PBEsol run on ZrSnS4, sheet, ΔL/L_0 = +3% along the in-plane direction orthogonal to a shortest lattice vector, other dimensions clamped finished: lowest zone-center optical phonon frequency (negative if imaginary) = 26.09 1/cm
MACE-MPA-0 (machine-learned potential) run on AlB2-type ThAl2 finished: bulk modulus = 88 GPa
PBE+U run on EuY2Se4 (space group #62) finished: V/N = 27.9 Å³/atom
PET-OMat-S (machine-learned potential) run on CaCuGeSe3 (space group #174) (remark: without LO-TO splitting) finished: highest-frequency Γ mode without LO–TO splitting = 243 1/cm
PBE run on MnFePdNi5 (space group #38), biaxially strained by -3% in the (001) plane finished: net spin moment = 1.21 μB/atom
r²SCAN run on BaPbZr2O6 (space group #38), under 3 GPa pressure finished: computed VBM–CBM gap = 4.01 eV
LDA (VWN) run on BP (space group #187), biaxially strained by -1% in the (0001) plane finished: computed smallest direct gap = 0.679 eV [measured: BP (F-43m): smallest direct gap 4.25 eV (film, photo- and electroreflectance)]
rev-vdW-DF2 run on GeGa4Te7 (space group #164), -3% [1-100] uniaxial strain, lateral dimensions fixed finished: uniaxial stress (+ tensile, − compressive) = -2.513 GPa
PBEsol run on BaTe2 (space group #140), biaxially strained by +2% in the (001) plane finished: average electron effective mass = 0.34 m_0
PBE+D2 run on WZ AlAs, biaxially strained by -3% in the (0001) plane finished: strain-induced change in total energy = 21.90 meV per atom, average in-plane normal stress (+ tensile, − compressive) = -5.409 GPa
r²SCAN run on Mg2Pt (space group #180), ε_biax = +2% in the (10-10) plane, all other strains zero finished: average DOS within approximately ±0.4 eV of the Fermi level = 0.341 states/eV per atom, strain-induced change in total energy = 9.059 meV per atom, average in-plane normal stress (+ tensile, − compressive) = 3.716 GPa
PBEsol run on HgCdSeTe (space group Pmm2) (remark: without LO-TO splitting) finished: highest-frequency Γ mode without LO–TO splitting = 171 1/cm
r²SCAN run on VTi2NbSi8 (space group #38) finished: average DOS within approximately ±0.4 eV of the Fermi level = 0.387 states/eV per atom
LAK run on YSc4GaN6 (space group #99) finished: computed smallest direct gap = 0.601 eV
MACE-MPA-0 (machine-learned potential) run on Cu4AlGa3O8 (space group #164) finished: bulk modulus = 143 GPa
HSE06 run on MgO (space group P42/mnm), on the lattice of ZnO finished: computed VBM–CBM gap = 5.13 eV [measured: unstrained MgO (Fm-3m): band gap 7.77 eV (reflectance)]